{"compound": "NbSi2 (niobium disilicide)", "space_group": "P3212", "system": "neutral Nb vacancy defect, Nb-rich limit, 27-atom supercell", "method": "r²SCAN", "E_f [eV]": 4.2}
{"compound": "TiAl", "space_group": "P-6m2", "system": "(11-20) surface, 5.8 Å film", "method": "r²SCAN", "remark": "doubtful: it includes the strain energy of another functional's geometry", "specific surface energy [J/m^2]": 1.6}
{"compound": "zinc-blende indium(III) phosphide(110) surface", "system": "8.4 Å thick film", "method": "PET-OMat-S (machine-learned potential)", "specific surface energy [J/m^2]": 0.6, "experimental value": "surface energy = 0.86 J/m² ((110) face, fracture surface energy)"}
{"compound": "ZrO2 (zirconium dioxide)", "space_group": "Pca21", "system": "(100) facet, 8.0 Å thick film", "method": "HSE06@PBE", "remark": "doubtful: the cells may differ in a second way, such as a distortion that only some of them made, so their differences needn't come from the stated change", "calculated lowest direct band-gap energy E_dir [eV]": 5.589, "experimental value": "bulk ZrO2 (monoclinic, P21/c): smallest direct gap = 5.3 eV (electron energy loss spectroscopy)"}
{"compound": "24R-silicon carbide", "system": "N on the C site (site 5 of 8), 4.17% N substitution", "method": "PBEsol", "remark": "doubtful", "total magnetization of the cell [Bohr magnetons]": 0.249, "maximum site-projected spin moment [Bohr magnetons]": 0.009}
{"compound": "TiSi", "space_group": "Cmmm", "system": "(010) surface, 12.3 Å film", "method": "PBEsol", "electron work function [eV]": 3.7}
{"compound": "YbSi", "space_group": "Cmcm", "system": "(001) surface, 11.5 Å film", "method": "r²SCAN", "average DOS within approximately ±0.2 eV of the Fermi level [states/eV per atom]": 0.192}
{"compound": "ScNaSi2O6", "space_group": "C2/c", "method": "LDA", "calculated lowest direct band-gap energy E_dir [eV]": 5.174}
{"compound": "Co2VTiSi2(010) surface", "space_group": "P21/m", "system": "7.2 Å thick film", "method": "PBE", "electron work function [eV]": 4.6}
{"compound": "GaLaTe3", "space_group": "P3m1", "system": "ultrathin sheet, layer number N = 1", "method": "PBE+D3(BJ)", "mean distance to the closest neighbouring atom [angstrom]": 2.815, "vertical height h between the lowest and highest atoms [angstrom]": 7.467, "lattice parameter a [angstrom]": 4.396}
{"compound": "MoW2Si6(001) surface", "space_group": "Immm", "system": "19.4 Å thick film", "method": "PBE", "average DOS within approximately ±0.2 eV of the Fermi level [states/eV per atom]": 0.345}
{"compound": "Ga4TeSeS2", "system": "ultrathin sheet", "method": "PBEsol", "mean 2D Young's modulus [N/m]": 70.51}
{"compound": "hexagonal lithium peroxide", "system": "neutral Li vacancy defect (site 2 of 2), 32 atoms/cell", "method": "PBE", "average outward movement of the atoms coordinating the defect site [angstrom]": 0.015, "largest displacement magnitude among host-lattice atoms [angstrom]": 0.101}
{"compound": "ordered Cd0.75Zn0.25Te(010) surface", "space_group": "Cm", "system": "11.3 Å thick film", "method": "PBEsol", "calculated lowest direct band-gap energy E_dir [eV]": 1.573}
{"compound": "MoTaN2", "space_group": "P-3m1", "method": "SevenNet-l3i5 (machine-learned potential)", "bulk modulus K [GPa]": 237}
{"compound": "Ag", "space_group": "R-3m", "method": "r²SCAN", "lattice parameter a [angstrom]": 2.887, "lattice parameter c [angstrom]": 21.59, "D_calc [g/cc]": 10.34, "mean distance to the closest neighbouring atom [angstrom]": 2.887, "smallest interatomic separation [angstrom]": 2.887, "experimental value": "Ag (Fm-3m): density = 10.5 g/cm³ (pure)"}